{"formula": "monoclinic Cr₂Sc₂CSi₂", "sg": "C2/m, no. 12", "xc": "MACE-MPA-0 (machine-learned potential)", "atomic volume [Å³ per atom]": 14.4}
{"formula": "rhombohedral ordered Ga₀.₂In₀.₈As₀.₂Sb₀.₈", "sg": "R3m, no. 160", "xc": "PET-OMat-S (machine-learned potential)", "atomic volume [Å³ per atom]": 34.0}
{"formula": "AgZnTe2", "sg": "I-42d", "case": "+1.5% uniaxial strain along [110]", "xc": "r2SCAN meta-GGA", "atomic volume [Å³ per atom]": 29.8}
{"formula": "tetragonal ReNb₈", "sg": "I4/mmm, no. 139", "xc": "DFT (PBEsol)", "atomic volume [Å³ per atom]": 17.1}
{"formula": "rhombohedral ZnSn₂Pb₂S₅", "sg": "R3m, no. 160", "xc": "DFT (PBEsol)", "atomic volume [Å³ per atom]": 22.8}
{"formula": "hexagonal Ga₂Pu", "sg": "P6/mmm, no. 191", "case": "+1.5% biaxial strain in the (11-20) plane", "xc": "SevenNet-l3i5 (machine-learned potential)", "atomic volume [Å³ per atom]": 21.0}
{"formula": "hexagonal PtCaO₃", "sg": "P6₃mc, no. 186", "experiment": "PtCaO3 (Cmcm): volume 11.40 Å³/atom (diffraction)", "xc": "r²SCAN+rVV10", "atomic volume [Å³ per atom]": 13.8}
{"formula": "orthorhombic InPd₃Ag₃Sb", "sg": "Imm2, no. 44", "case": "-1.2% biaxial strain in the (010) plane", "xc": "PET-OMat-S (machine-learned potential)", "atomic volume [Å³ per atom]": 17.8}
{"formula": "cubic ReRb₂Cl₆", "sg": "Fm3̄m, no. 225", "xc": "SCAN", "atomic volume [Å³ per atom]": 27.1}
{"formula": "tetragonal ordered Cd₀.₈Zn₀.₂S", "sg": "I4̄m2, no. 119", "case": "-1.6% biaxial strain in the (001) plane", "xc": "PET-MAD-S 1.6 (machine-learned potential)", "atomic volume [Å³ per atom]": 23.8}
{"formula": "Sc6In2BN", "sg": "P4/mmm", "xc": "SevenNet-0 (machine-learned potential)", "atomic volume [Å³ per atom]": 19.2}
{"formula": "monoclinic CuGeO₃", "sg": "P2₁/c, no. 14", "case": "-1.5% biaxial strain in the (001) plane", "experiment": "unstrained CuGeO3 (Pmma): volume 11.98 Å³/atom (diffraction)", "xc": "PET-OMAD-S (machine-learned potential)", "atomic volume [Å³ per atom]": 10.1}